Simulation summary

Formula; Symmetry; System; Theory; Result; expt.
HfCoSiH; P4/nmm; -; r²SCAN; "mass per unit volume 9.94 g/cm3; signed distance to the hull of all other phases (positive above) -15 meV atom⁻¹; cohesive energy 5.17 eV/atom; density of states at the Fermi energy 0.32 per eV per atom"; -
orthorhombic Li2MgCl4; Imma, orthorhombic; -; r²SCAN; "shear modulus μ 14.4 GPa; Young's modulus E 38 GPa"; -
tetragonal H2Si3O5; I-4, tetragonal; -; GGA-PBE; "mass per unit volume 1.09 g/cm3; signed distance to the hull of all other phases (positive above) 28 meV atom⁻¹; cohesive energy 5.44 eV/atom"; -
trigonal Rb2SF6; P-3m1, trigonal; -; r²SCAN; net magnetization 0.00 μ_B/atom; -
tetragonal FeGaGe; P4/nmm, tetragonal; double counting: fixed, kelvin: 600; PBEsol+DMFT at 600 K with a fixed double counting, paramagnetic; "gap in the paramagnetic DMFT spectral function 0.0 eV; DMFT mass enhancement 1.5; coefficient of the T-linear electronic heat capacity per formula unit in DMFT 6.0 mJ/(mol K²); largest long-lived local moment along one axis in paramagnetic DMFT 0.4 Bohr magnetons; largest DMFT instantaneous on-site magnetic moment (z component) 1.77 Bohr magnetons"; -
RbTl4Br5; Cmcm; -; rev-vdW-DF2; volume 34.3 Å³ per atom; -
tetragonal Tl2CdTe4; I-4, tetragonal; -; r2SCAN+rVV10; volume 35.9 Å³ per atom; -
triclinic Ba4TiSi3O12; P1, triclinic; -; HSE; calculated energy band gap 5.76 eV; -
trigonal Cs3Rb4Na2As3; P-3m1, trigonal; -; r2SCAN+rVV10; volume 34.7 Å³ per atom; -
tetragonal NaGaTe2; I4/mcm, tetragonal; -; GGA-PBE; "mass per unit volume 4.89 g/cm3; signed distance to the hull of all other phases (positive above) 6 meV atom⁻¹; cohesive energy 2.72 eV/atom"; -
alpha-MnS; Fm-3m; -; GGA-PBE; volume 17.9 Å³ per atom; volume = 17.82 Å³/atom (diffraction)
triclinic SnMo6S8; P-1, triclinic; without spin polarization; r²SCAN; calculated energy band gap 0.00 eV; SnMo6S8 (Chevrel phase, rhombohedral, R-3): band gap = 0 eV (a metal, no gap)